{"compound": "C22H4F8O2", "space_group": "P-1, no. 2", "system": "at 2 GPa", "method": "r2SCAN+D3(BJ)", "computed band gap [eV]": 1.71}
{"compound": "Pd10Au2SeS", "space_group": "I4/mmm, no. 139", "system": "+2% uniaxial strain along [001]", "method": "DFT (r2SCAN)", "volume per atom [A^3/atom]": 16.1}
{"compound": "CrZn3", "space_group": "I4/mmm, no. 139", "system": "spins alternating (100) planes", "method": "DFT (PBEsol)", "electronic density of states near the Fermi level (within about 0.4 eV) [states/eV per atom]": 0.738, "largest single-site spin moment (m_max) [Bohr magnetons]": 2.728, "energy relative to the FM-initialized state [meV per Cr atom]": 150.8}
{"compound": "D019 MoIr3", "system": "-1% biaxial strain in the (0001) plane", "method": "DFT (PBEsol)", "E_strain [meV/atom]": 7.013, "half-trace of the in-plane stress tensor (compression negative) [GPa]": -7.989}
{"compound": "Hf3TaN", "space_group": "Pm-3m, no. 221", "method": "r2SCAN+rVV10", "formation energy [eV per atom]": -0.84}
{"compound": "C12H12S4", "space_group": "P2_1/c, no. 14", "system": "at 2 GPa", "method": "optB88-vdW", "remark": "doubtful", "conduction-band effective mass [m_e]": 8.85}
{"compound": "Nb3W4Mo", "space_group": "I4/mmm, no. 139", "system": "at 2.5 GPa", "method": "DFT (PBEsol)", "electronic density of states near the Fermi level (within about 0.4 eV) [states/eV per atom]": 0.509}
{"compound": "Ti2Mo3", "space_group": "R-3m, no. 166", "system": "on the lattice of V2Mo3", "method": "hybrid DFT (HSE06)", "computed band gap [eV]": 0.00}
{"compound": "Mg2ZrTaN4", "space_group": "Imma, no. 74", "system": "Imma order with 62% unlike pairs", "method": "PET-OMat-S (machine-learned potential)", "isotropic shear modulus μ (Hill approximation) [GPa]": 151.7, "modulus of elasticity (Hill average) [GPa]": 370.0, "highest phonon frequency at q = 0 for the cell used in the calculation [cm^-1]": 646.2, "ΔE relative to the P2/m configuration [meV/atom]": 25.71, "ν (Hill average)": 0.219, "polycrystalline longitudinal elastic wave velocity vl [km s⁻¹]": 7.655}
{"compound": "NbNi", "space_group": "Pmma", "system": "+1.2% uniaxial strain along [001]", "method": "DFT (r2SCAN)", "volume per atom [A^3/atom]": 14.1}
{"compound": "Zn2SnGeAs4", "space_group": "C2", "method": "hybrid DFT (HSE06)", "computed band gap [eV]": 0.89}
{"compound": "Ge2SiN4", "space_group": "I-42d, no. 122", "system": "+2% uniaxial strain along [001]", "method": "evGW0@PBEsol", "computed band gap [eV]": 4.51}
{"compound": "Ag2CrS2F", "space_group": "P-3m1, no. 164", "system": "spins parallel", "method": "LDA+U", "largest single-site spin moment (m_max) [Bohr magnetons]": 2.995}
{"compound": "CoNiFe6", "space_group": "Cmmm, no. 65", "system": "+2.25% shear strain between [010] and [100]", "method": "r2SCAN+rVV10", "electronic density of states near the Fermi level (within about 0.2 eV) [states/eV per atom]": 0.595, "spin polarization ratio near the Fermi energy [%]": -55.85, "largest single-site spin moment (m_max) [Bohr magnetons]": 2.856}
{"compound": "β-W-type Nb3In", "system": "-1% biaxial strain in the (001) plane", "measured": "unstrained Nb3In (Pm-3n): volume = 18.64 Å³/atom (diffraction)", "method": "DFT (PBEsol)", "volume per atom [A^3/atom]": 18.0}
{"compound": "Co4Pd3Ni3", "space_group": "P3m1", "method": "PET-OMat-S (machine-learned potential)", "formation energy [eV per atom]": 0.07}
{"compound": "VMnFe4", "space_group": "F-43m, no. 216", "method": "DFT (PBEsol)", "remark": "doubtful", "minimum optical phonon frequency ω_min at the Γ point (imaginary modes negative) [cm^-1]": 155.1}
{"compound": "Pb3SnSeSTe2", "space_group": "Pm", "system": "Pm order with 20% unlike pairs", "method": "hybrid DFT (HSE06)", "mass per unit volume [g/cm³]": 7.463, "average distance from each atom to its closest neighbor [Å]": 2.967, "unit cell dimension a [Å]": 7.655, "b lattice parameter [Å]": 4.416, "lattice parameter c [Å]": 14.75, "∠(a, c) of the conventional cell [deg]": 99.06}
{"compound": "Zr2AuGa3", "space_group": "R-3m", "system": "-1.2% biaxial strain in the (11-20) plane", "method": "MGGAC", "computed band gap [eV]": 0.00}
{"compound": "TaN", "space_group": "P63/mmc", "measured": "TaN (P6/mmm): volume = 11.28 Å³/atom (diffraction)", "method": "DFT (r2SCAN)", "volume per atom [A^3/atom]": 10.8}
{"compound": "Ca2MgO3", "space_group": "Immm, no. 71", "method": "MACE-MPA-0 (machine-learned potential)", "formation energy [eV per atom]": -2.92}
{"compound": "La2Rh3Hg", "space_group": "R-3m, no. 166", "method": "PET-MAD-S 1.6 (machine-learned potential)", "formation energy [eV per atom]": -0.64}
{"compound": "Mg2CoAl", "space_group": "P6_3/mmc, no. 194", "method": "DFT (LDA)", "volume per atom [A^3/atom]": 15.9}
{"compound": "V3NiN", "space_group": "Pm-3m, no. 221", "system": "on the lattice of V3PtN", "method": "DFT (r2SCAN)", "remark": "doubtful", "ν (Hill average)": 0.249, "polycrystalline longitudinal elastic wave velocity vl [km s⁻¹]": 7.483, "vt (polycrystal) [km s⁻¹]": 4.328, "Debye temperature derived from elastic moduli [K]": 625.5}